Simulation summary

Task: estimate the DFT-r2SCAN result for PtLi$_2$ [No. 191].
Answer: atomic volume 13 Å^3/atom
In experiments on it, the volume is 13.52 Å³/atom (diffraction).

Q: What does Boltzmann equation in r²SCAN+rVV10 give for LiY3MgAs4 [R3m]?
A: The fraction of the phonon thermal conductivity carried by interband tunneling at room temperature (r2SCAN BTE) is 2.56 % and the mean relative phonon linewidth at room temperature (BTE, r2SCAN) is 0.67 %.

Q: What does Meep, on r²SCAN with the gap of HSE06 give for GeOS [No. 24]?
A: The WGP ER (λ = 193 nm) is 37.5 dB and the wire-grid transmission for the passed polarisation at 193 nm is 29 %.

Q: What does DFT-r2SCAN give for Pt$_3$LaCa$_6$ [No. 186]?
A: The formation enthalpy is -0.8 eV atom⁻¹.

Task: estimate the DFT-r2SCAN result for IrSr$_3$O$_6$ [No. 14].
Answer: bulk elastic modulus 115 GPa

Task: estimate the r²SCAN, for the best-conducting or the mean polarisation result for Pb$_5$Te$_2$ [No. 166] (remark: above a zero of ε1 at 0.23 eV that is too damped to count).
Answer: lowest plasmon excitation energy (polarization-averaged or polarized along the best-conducting direction) 13.30 eV

Q: What does DFT-r2SCAN give for Heusler SnHfCo$_2$ [No. 225]?
A: The largest local moment is 1.23 μ_B, the net magnetization is 0.39 T, the unsigned degree of spin polarisation at E$_F$ is 100 % and the ferromagnetic stabilization energy relative to the lowest competing magnetic order is 126 meV per magnetic atom.
As measured, it has a saturation moment per atom of 0.3875 μB.

Q: What does DFT-r2SCAN give for ScV$_2$MoC$_3$H [No. 160]?
A: The atomic volume is 10 Å^3/atom.